Simulation summary

With GFN1-xTB (tight binding), we obtain for ordered Ga<sub>0.2</sub>Al<sub>0.8</sub>P (Imm2) (-1% uniaxial strain parallel to [010]) a mean atomic volume of 21.5 Å^3/atom.

Calculations on NiPdPt<sub>2</sub>Si<sub>4</sub> (Pm) with PET-OMAD-S (machine-learned potential) yield a mean atomic volume of 14.1 Å^3/atom.

Calculations on Ge6SiO8 (P63mc) with PBE yield a mean atomic volume of 16.9 Å^3/atom.

Calculations on Al3P2As (P3m1) with PBE yield a mean atomic volume of 21.7 Å^3/atom.

With r²SCAN, we obtain for MgSnN2 (R3m) a mean atomic volume of 14.1 Å^3/atom.

Calculations on Pb2TiHfO6 (Pmm2) with optB88-vdW yield a mean atomic volume of 13.7 Å^3/atom.

Calculations on Al3PAs2 (Cmc21) (-1.5% uniaxial strain along [010]) with rSCAN yield a mean atomic volume of 21.9 Å^3/atom.

Calculations on 6H-SiC (P63mc) (started as P63mc) with AM05 yield a mean atomic volume of 10.3 Å^3/atom. Measurements on it find a volume of 10.36 Å³/atom (6-layer polytype, diffraction).

With PBE, we obtain for HoMn<sub>3</sub>Sn<sub>2</sub> (P-62m) a mean atomic volume of 18.8 Å^3/atom.

Calculations on HfMoP<sub>2</sub> (P-3m1) (+3.6% uniaxial strain parallel to [11-20]) with PBE yield a mean atomic volume of 16.4 Å^3/atom.

With PBEsol, we obtain for NaCl-type AsSn a mean atomic volume of 23.3 Å^3/atom.

With PBE, we obtain for HoNiSi<sub>4</sub> (I4/mcm) a mean atomic volume of 16.6 Å^3/atom.

With rigid-ion Morse (force field), we obtain for GeMgO<sub>3</sub> (R32) (+1.2% isotropic strain within the (0001) plane) a mean atomic volume of 10.0 Å^3/atom. Experimentally, unstrained GeMgO3 (C2/c) has a volume of 10.88 Å³/atom (293 K, diffraction).

Calculations on Sn2SSe (Amm2) with LDA yield a mean atomic volume of 23.9 Å^3/atom.

With MACE-MPA-0+D3(BJ) (machine-learned potential), we obtain for Mo<sub>2</sub>S<sub>6</sub>W (Cm) (+1.5% uniaxial strain parallel to [010]) a mean atomic volume of 17.8 Å^3/atom.

With PBE, we obtain for beta-Ge3N4 (P63/m) (+1.6% uniaxial strain along [0001]) a mean atomic volume of 12.9 Å^3/atom.

Calculations on OSb<sub>4</sub>Se<sub>4</sub>Te (Cm) (-1.5% isotropic strain within the (100) plane) with PBE+D3(BJ) yield a mean atomic volume of 25.9 Å^3/atom.

With PBE, we obtain for ordered Mg<sub>0.5</sub>Cd<sub>0.5</sub>SnO<sub>3</sub> (Cm) a mean atomic volume of 13.7 Å^3/atom.

Calculations on Al<sub>3</sub>NP<sub>2</sub> (P3m1) with LDA yield a mean atomic volume of 16.4 Å^3/atom.

Calculations on ordered In<sub>0.5</sub>Ga<sub>0.5</sub>N (R3m) with CHGNet 0.3.0 (machine-learned potential) yield a mean atomic volume of 13.8 Å^3/atom.

Calculations on ordered Mg<sub>0.5</sub>Zn<sub>0.5</sub>O (P3m1) with PET-OMat-S (machine-learned potential) yield a mean atomic volume of 12.3 Å^3/atom.

Calculations on Hf3Zr4N7 (C2/m) (+1% biaxial strain in the (100) plane) with PBE yield a mean atomic volume of 12.1 Å^3/atom.

With PBEsol, we obtain for NaMgF3 (Pnma) (+4.5% uniaxial strain along [100]) a mean atomic volume of 11.5 Å^3/atom. In the lab, unstrained NaMgF3 (Pnma) shows a volume of 11.18 Å³/atom (293 K, diffraction).

With rVV10, we obtain for MgO<sub>3</sub>Zr (I4/mcm) a mean atomic volume of 12.8 Å^3/atom.